Simulation summary

formula, symmetry, case, method, remark, result, lab value
Co2BeGa, Fm-3m, -, MS2, doubtful, N(E) within ~0.2 eV of EF 0.314 states/eV per atom, -
L10 FePd, -, -, PBE, -, N(E) within ~0.2 eV of EF 0.690 states/eV per atom; ⟨vF⟩ 4.634 10⁵ m/s; spin polarization P close to the Fermi level -61.86 %; largest local magnetic moment (spin contribution) 2.963 Bohr magnetons; energy relative to the CuPt-type phase -71.71 meV atom⁻¹, "ordered moment 3.01 μB (for Fe, extrapolated from room temperature to 0 K, by neutron diffraction)"
Zr2MoRu3Si3, Amm2, -0.75% biaxial strain in the (001) plane, PBEsol, -, N(E) within ~0.2 eV of EF 0.569 states/eV per atom; strain energy Es 2.146 meV atom⁻¹; average in-plane stress (σxx + σyy)/2 (tensile > 0) -2.908 GPa, -
Cu2PbSnS5, P3m1, -, rSCAN, -, N(E) within ~0.2 eV of EF 0.683 states/eV per atom, -
CsCl-type LiAu, Pm-3m, -, PBEsol, -, N(E) within ~0.2 eV of EF 0.245 states/eV per atom; ⟨vF⟩ 11.10 10⁵ m/s, -
SrCuO2, Cmcm, -, r2SCAN, -, N(E) within ~0.2 eV of EF 0.173 states/eV per atom, -
ordered TiSi0.5Ge0.5, Pmma, -, SCAN, -, N(E) within ~0.2 eV of EF 0.398 states/eV per atom, -
GaAlTe3, C2/m, -, r2SCAN, doubtful, N(E) within ~0.2 eV of EF 0.039 states/eV per atom, -
Fe3In2, R-3m, +1% biaxial strain in the (0001) plane, PBE, -, N(E) within ~0.2 eV of EF 0.829 states/eV per atom; spin polarization P close to the Fermi level -47.03 %; largest local magnetic moment (spin contribution) 2.080 Bohr magnetons, -
SnPt2Te6, P-3m1, -, PBE+D3(BJ), -, N(E) within ~0.2 eV of EF 0.449 states/eV per atom, -
NbWCN, Pmm2, -, WC, -, N(E) within ~0.2 eV of EF 0.116 states/eV per atom, -
ScNbSi, Fmmm, +2.25% shear strain between [001] and [010], r2SCAN, -, N(E) within ~0.2 eV of EF 0.467 states/eV per atom; strain energy Es 2.186 meV atom⁻¹; shearing stress 1.763 GPa, -
NbWS2Se2, P3m1, -, MS2, -, N(E) within ~0.2 eV of EF 0.458 states/eV per atom, -
Sn2CGe, P3m1, -, PBEsol, -, N(E) within ~0.2 eV of EF 0.365 states/eV per atom, -
NbMoN2, P-3m1, -3% uniaxial strain along [0001], PBEsol, -, N(E) within ~0.2 eV of EF 0.396 states/eV per atom, -
RbSn2PCl6, P4/mmm, +1.2% biaxial strain in the (100) plane, PBE+D3(BJ), -, N(E) within ~0.2 eV of EF 1.439 states/eV per atom, -
MoRuSe2Te2, P2/m, at 1 GPa, LDA, -, N(E) within ~0.2 eV of EF 0.456 states/eV per atom, -
hcp Cd, -, at 3 GPa, PW91, -, N(E) within ~0.2 eV of EF 0.219 states/eV per atom; ⟨vF⟩ 14.12 10⁵ m/s, -
SnWS2Se2, P3m1, -, revPBE, -, N(E) within ~0.2 eV of EF 0.244 states/eV per atom, -
Pb4SnSeTe4, P4mm, -, LDA, doubtful, N(E) within ~0.2 eV of EF 0.480 states/eV per atom, -
YCu2Er, Fm-3m, -, PBE+U, -, N(E) within ~0.2 eV of EF 0.583 states/eV per atom; ⟨vF⟩ 4.912 10⁵ m/s; spin polarization P close to the Fermi level -5.20 %; largest local magnetic moment (spin contribution) 2.979 Bohr magnetons, -
NaAlNb2O6, P4/mmm, -, PBEsol, -, N(E) within ~0.2 eV of EF 0.192 states/eV per atom, -
Cu2AsF, P-4m2, -, PW91, -, N(E) within ~0.2 eV of EF 0.237 states/eV per atom; ⟨vF⟩ 6.941 10⁵ m/s, -
Zr2VRu3Si3, Amm2, -, PBEsol, -, N(E) within ~0.2 eV of EF 0.652 states/eV per atom; spin polarization P close to the Fermi level 9.20 %; largest local magnetic moment (spin contribution) 0.713 Bohr magnetons, -